## GaPtNi6 (P4/mmm)
PBEsol results
maximum local magnetic moment: 0.62 μB
volume magnetization μ_0M: 0.41 T
unsigned degree of spin polarisation at E_F: 67 %
energetic preference for ferromagnetism over the lowest-lying alternative ordering: 5 meV per magnetic atom

## Mo2TiTe4 (C2/m)
r2SCAN+rVV10 results
maximum local magnetic moment: 1.25 μB
volume magnetization μ_0M: 0.00 T
unsigned degree of spin polarisation at E_F: 0.00 %
energetic preference for ferromagnetism over the lowest-lying alternative ordering: -38 meV per magnetic atom

## VEuNd2Se6 (Pnn2)
r2SCAN results
remark: 4f moments left out; the magnetic order is undecided
maximum local magnetic moment: 6.63 μB
volume magnetization μ_0M: 0.20 T
unsigned degree of spin polarisation at E_F: 58 %
energetic preference for ferromagnetism over the lowest-lying alternative ordering: 0.0 meV per magnetic atom

## Mn3BiO6 (P-1)
r2SCAN results
maximum local magnetic moment: 3.69 μB
volume magnetization μ_0M: 0.00 T
energetic preference for ferromagnetism over the lowest-lying alternative ordering: -60 meV per magnetic atom

## CuZn9O10 (Cm)
r2SCAN+U+rVV10 results
maximum local magnetic moment: 0.71 μB
volume magnetization μ_0M: 0.00 T
energetic preference for ferromagnetism over the lowest-lying alternative ordering: -1 meV per magnetic atom

## BiNi2TiO6 (Pnma)
r2SCAN+U+rVV10 results
maximum local magnetic moment: 1.64 μB
volume magnetization μ_0M: 0.00 T
energetic preference for ferromagnetism over the lowest-lying alternative ordering: -1 meV per magnetic atom

## IrP2O5 (Cmcm)
r2SCAN+rVV10 results
maximum local magnetic moment: 0.35 μB
volume magnetization μ_0M: 0.00 T
energetic preference for ferromagnetism over the lowest-lying alternative ordering: -18 meV per magnetic atom

## V6NiTe6 (P-62m)
r2SCAN+rVV10 results
maximum local magnetic moment: 2.41 μB
volume magnetization μ_0M: 0.00 T
energetic preference for ferromagnetism over the lowest-lying alternative ordering: -168 meV per magnetic atom

## MnPd (P4/mmm)
r2SCAN results
remark: the magnetic order is undecided
maximum local magnetic moment: 4.09 μB
volume magnetization μ_0M: 0.05 T
unsigned degree of spin polarisation at E_F: 33 %
energetic preference for ferromagnetism over the lowest-lying alternative ordering: -105 meV per magnetic atom
measured: MnPd (CuAuI type, P4/mmm): ordered moment 4.4 μB (for Mn, 298 K, neutron diffraction)

## Ti3MgO6 (R-3)
r2SCAN+U results
maximum local magnetic moment: 0.45 μB
volume magnetization μ_0M: 0.00 T
energetic preference for ferromagnetism over the lowest-lying alternative ordering: -23 meV per magnetic atom

## ZrWMoO7 (C2/m)
r2SCAN+rVV10 results
remark: the magnetic order is undecided
maximum local magnetic moment: 0.93 μB
volume magnetization μ_0M: 0.00 T

## Cr2CoCuTe6 (Pmm2)
r2SCAN+rVV10 results
remark: the magnetic order is undecided
maximum local magnetic moment: 3.06 μB
volume magnetization μ_0M: 0.26 T
unsigned degree of spin polarisation at E_F: 21 %
energetic preference for ferromagnetism over the lowest-lying alternative ordering: 0.0 meV per magnetic atom

## PtCo5 (R32)
r2SCAN results
maximum local magnetic moment: 2.00 μB
volume magnetization μ_0M: 1.60 T
unsigned degree of spin polarisation at E_F: 63 %
energetic preference for ferromagnetism over the lowest-lying alternative ordering: 155 meV per magnetic atom

## Ga2PdCo2 (Immm)
r2SCAN results
maximum local magnetic moment: 1.67 μB
volume magnetization μ_0M: 0.57 T
unsigned degree of spin polarisation at E_F: 24 %

## Mn3P2 (P4_2/mcm)
r2SCAN+rVV10 results
maximum local magnetic moment: 3.78 μB
volume magnetization μ_0M: 0.00 T
energetic preference for ferromagnetism over the lowest-lying alternative ordering: -259.9 meV per magnetic atom

## Mn2Mg3N4 (Pnma)
r2SCAN results
maximum local magnetic moment: 3.13 μB
volume magnetization μ_0M: 0.00 T
energetic preference for ferromagnetism over the lowest-lying alternative ordering: -152 meV per magnetic atom

## VNbC2 (R-3m)
r2SCAN results
remark: the magnetic order is undecided
maximum local magnetic moment: 0.32 μB
volume magnetization μ_0M: 0.00 T
unsigned degree of spin polarisation at E_F: 0.00 %
energetic preference for ferromagnetism over the lowest-lying alternative ordering: -1 meV per magnetic atom

## MnCaSi (P4/nmm)
r2SCAN results
maximum local magnetic moment: 3.75 μB
volume magnetization μ_0M: 0.00 T
unsigned degree of spin polarisation at E_F: 0.00 %
energetic preference for ferromagnetism over the lowest-lying alternative ordering: -298 meV per magnetic atom
measured: ordered moment 3.3 μB (for Mn, roughly, by neutron diffraction)

## Mo2FeO4 (I4_1/amd)
r2SCAN+U results
maximum local magnetic moment: 3.37 μB
volume magnetization μ_0M: 0.00 T
energetic preference for ferromagnetism over the lowest-lying alternative ordering: -167 meV per magnetic atom

## AlV2As3 (P6_3/mcm)
r2SCAN+rVV10 results
maximum local magnetic moment: 1.85 μB
volume magnetization μ_0M: 0.00 T
unsigned degree of spin polarisation at E_F: 0.00 %
energetic preference for ferromagnetism over the lowest-lying alternative ordering: -98 meV per magnetic atom

## CoPd2HfO6 (C2/m)
r2SCAN+U results
maximum local magnetic moment: 2.58 μB
volume magnetization μ_0M: 0.00 T
unsigned degree of spin polarisation at E_F: 0.00 %
energetic preference for ferromagnetism over the lowest-lying alternative ordering: -4.1 meV per magnetic atom

## V3TaSr4O12 (Im-3m)
r2SCAN results
remark: the magnetic order is undecided
maximum local magnetic moment: 1.14 μB
volume magnetization μ_0M: 0.00 T

## NiCuYS4 (Cm)
r2SCAN+rVV10 results
maximum local magnetic moment: 1.24 μB
volume magnetization μ_0M: 0.00 T
unsigned degree of spin polarisation at E_F: 0.00 %
energetic preference for ferromagnetism over the lowest-lying alternative ordering: -26 meV per magnetic atom

## Ag6MnO2 (P-3m1)
r2SCAN+rVV10 results
maximum local magnetic moment: 2.89 μB
volume magnetization μ_0M: 0.00 T
unsigned degree of spin polarisation at E_F: 0.00 %
energetic preference for ferromagnetism over the lowest-lying alternative ordering: -48.7 meV per magnetic atom

## CrCaC (P6_3/mmc)
r2SCAN results
remark: the magnetic order is undecided
maximum local magnetic moment: 1.72 μB
volume magnetization μ_0M: 0.00 T
unsigned degree of spin polarisation at E_F: 0.00 %
energetic preference for ferromagnetism over the lowest-lying alternative ordering: 0.0 meV per magnetic atom

## Fe8ZnCu3O16 (P-4m2)
r2SCAN+U results
maximum local magnetic moment: 4.00 μB
volume magnetization μ_0M: 1.44 T
energetic preference for ferromagnetism over the lowest-lying alternative ordering: -46 meV per magnetic atom

## NiMgBO4 (Pnma)
HSE06 results
remark: the magnetic order is undecided
maximum local magnetic moment: 0.87 μB
volume magnetization μ_0M: 0.19 T
energetic preference for ferromagnetism over the lowest-lying alternative ordering: 0.0 meV per magnetic atom

## Ti2Ag (P-3m1)
r2SCAN results
remark: the magnetic order is undecided
maximum local magnetic moment: 0.22 μB
volume magnetization μ_0M: 0.00 T
unsigned degree of spin polarisation at E_F: 0.00 %
energetic preference for ferromagnetism over the lowest-lying alternative ordering: -0.3 meV per magnetic atom

## TiNi3O5 (Cm)
r2SCAN+U results
maximum local magnetic moment: 1.67 μB
volume magnetization μ_0M: 0.00 T
energetic preference for ferromagnetism over the lowest-lying alternative ordering: -51.2 meV per magnetic atom

## Rh5Co3 (R-3m)
r2SCAN results
maximum local magnetic moment: 2.20 μB
volume magnetization μ_0M: 0.33 T
unsigned degree of spin polarisation at E_F: 6 %
energetic preference for ferromagnetism over the lowest-lying alternative ordering: -28 meV per magnetic atom

## VSnO4 (Cmmm)
r2SCAN+U results
maximum local magnetic moment: 0.83 μB
volume magnetization μ_0M: 0.18 T
energetic preference for ferromagnetism over the lowest-lying alternative ordering: 1 meV per magnetic atom

## Al5PdRh3Fe (P4mm)
r2SCAN results
maximum local magnetic moment: 1.31 μB
volume magnetization μ_0M: 0.00 T
unsigned degree of spin polarisation at E_F: 0.00 %
energetic preference for ferromagnetism over the lowest-lying alternative ordering: -129.9 meV per magnetic atom